First-principles data

[HSE06] Rb2SrCaAsP (Pm), -1.5% uniaxial strain along [100]: atomic volume = 36.2 Å3/atom
[HSE06] CaPt2ZnGa (No. 129): atomic volume = 18.6 Å3/atom
[r2SCAN] Cr2TiZr2N5 (R3m): atomic volume = 10.3 Å3/atom
[PET-OMat-S (machine-learned potential)] V11Ir (No. 71): atomic volume = 13.4 Å3/atom
[SevenNet-0 (machine-learned potential)] Y4Hf3Zr3O18 (Cm), at 7.5 GPa: atomic volume = 13.9 Å3/atom
[HSE06] Nb4W5 (I4/mmm): atomic volume = 16.5 Å3/atom
[r2SCAN] Ni2SiO4 spinel: atomic volume = 9.3 Å3/atom; vs expt.: volume = 9.30 Å³/atom (296 K, diffraction)
[HSE06] Pb5SnSe6 (No. 164), +1% (11-20) biaxial strain: atomic volume = 29.3 Å3/atom
[SOGGA] Cd2Hg3S5 (No. 160), +2.4% strain applied along the [1-100] axis: atomic volume = 25.1 Å3/atom
[Stillinger-Weber (force field)] Zn2Cd2SSe2Te (No. 38): atomic volume = 25.8 Å3/atom
[PBEsol] Mn2B (No. 140): atomic volume = 8.6 Å3/atom; vs expt.: volume = 9.29 Å³/atom (diffraction)
[LDA] Zn3HgSSe3 (No. 6): atomic volume = 22.9 Å3/atom
[PBEsol] Rb2Ag2HfS4 (No. 21): atomic volume = 26.4 Å3/atom
[MACE-MPA-0+D3(BJ) (machine-learned potential)] Ga3SbSe2Te4 (No. 6) (remark: doubtful: it relaxed to a cell whose proportions differ from the given one's by over 8%): atomic volume = 26.2 Å3/atom
[MACE-MPA-0 (machine-learned potential)] In3BNAs3 (No. 160): atomic volume = 24.0 Å3/atom
[HSE06] Rb2SnH5F (No. 107), +0.75% strain applied along the [100] axis: atomic volume = 18.1 Å3/atom
[PBEsol] SrYFe2O5 (P4/mmm): atomic volume = 11.4 Å3/atom
[PBEsol] In5GaP5As (No. 25): atomic volume = 24.9 Å3/atom
[LAK] SnSi3O8 (No. 71), -2.25% strain applied along the [100] axis: atomic volume = 8.9 Å3/atom
[PBEsol] MgO (Fm-3m): atomic volume = 9.4 Å3/atom; vs expt.: volume = 9.34 Å³/atom (300 K, diffraction)
[HSE06] Cd4Pd6SnPb (No. 12): atomic volume = 17.6 Å3/atom
[PBEsol] MgHg2Zn3Te6 (No. 156): atomic volume = 31.0 Å3/atom
[PBEsol] Ba3Zn2Sn4 (No. 12): atomic volume = 31.5 Å3/atom
[PBEsol] Sn6Pb2TeSe7 (I4/mmm): atomic volume = 27.6 Å3/atom
[HSE06] FePTe (No. 14): atomic volume = 16.3 Å3/atom
[PBEsol] Pb2SnS3 (No. 59), +1% (001) biaxial strain: atomic volume = 25.5 Å3/atom
[rev-vdW-DF2] AsSe (No. 15), at 4.5 GPa: atomic volume = 22.7 Å3/atom; vs expt.: AsSe (P21/c) at ambient pressure: volume = 26.68 Å³/atom (diffraction)
[r2SCAN+D4] moschelite (HgI), at 0.5 GPa: atomic volume = 35.1 Å3/atom; vs expt.: HgI (I4/mmm) at ambient pressure: volume = 34.92 Å³/atom (150 K, diffraction)
[PBEsol] Mn2IrCo2PdGa2 (P-4m2), at 2 GPa: atomic volume = 12.6 Å3/atom
[AM05] Fe3CoN4 (No. 215): atomic volume = 9.2 Å3/atom
[PET-OMat-S (machine-learned potential)] Na6CdSn2 (No. 12): atomic volume = 30.2 Å3/atom
[PET-OMat-S (machine-learned potential)] Pb3Cd2S4Se (No. 160): atomic volume = 25.0 Å3/atom